According to PBEsol, a B1 HfC(001) slab (t_film = 13.8 Å) has a workfunction of 4.2 eV. Experiment gives HfC (Fm-3m) a work function of 4.63 eV.
At the PBEsol level, the (100) surface plane of cobalt nickel silicide (CoNi2Si6) (space group Immm) (t_film = 5.7 Å) shows a workfunction of 4.9 eV.
At the PBEsol level, a nanosheet of Ge2SSe3 (remark: doubtful) shows a workfunction of 5.5 eV.
At the PBEsol level, the (100) surface plane of hafnium titanium silicide (HfTiSi2) (space group Pmn21) (t_film = 3.7 Å) shows a workfunction of 4.2 eV.
At the PBEsol level, the (100) surface plane of In6Sn intermetallic (space group C2/m) (t_film = 11.2 Å) shows a workfunction of 4.0 eV.
According to PBE, the (100) surface plane of titanium silicide (TiSi) (space group Cmmm) (t_film = 3.6 Å) has a workfunction of 3.7 eV.
At the r²SCAN level, the (110) surface plane of titanium molybdenum nitride (TiMoN) (space group I41md) (t_film = 7.4 Å) shows a workfunction of 3.5 eV.
At the PBE level, the (001) surface of Ni (space group Fm-3m) (21.1 Å film) shows a workfunction of 4.9 eV. Experimentally, it has a work function of 5.22 eV ((001) face).
According to PBEsol, a hcp Cu(11-20) slab (space group P63/mmc) (t_film = 3.8 Å) has a workfunction of 4.2 eV. Measurements on Cu (fcc, Fm-3m) find a work function of 4.4 eV (polycrystal).
According to PBE, the (100) surface plane of titanium iridium oxide (TiIrO4) (space group Cmmm) (t_film = 6.4 Å) has a workfunction of 5.6 eV.
According to r²SCAN, the (010) surface of Cu3Al (space group P21/m) (6.7 Å film) has a workfunction of 4.3 eV.
According to PBE, the (110) surface plane of aluminum antimonide (AlSb) (space group Cmcm) (t_film = 16.7 Å) has a workfunction of 4.6 eV. In experiments on AlSb (phase not stated), the work function is 4.86 eV (single crystal, (110) face, n-type).
At the LDA level, a nanosheet of VOCl (space group Pmmn) (N = 2 layers) shows a workfunction of 5.3 eV.
According to PBE, a GeSiCSn(11-20) slab (space group R3m) (t_film = 9.4 Å) has a workfunction of 4.5 eV.
According to PBEsol, the (0001) surface of Fe2S3 (space group R-3c) (9.1 Å film) (remark: doubtful) has a workfunction of 4.9 eV.
At the PBE level, the (010) surface of Ru2CoNi3Al6 (space group Cmmm) (18.7 Å film) shows a workfunction of 4.8 eV.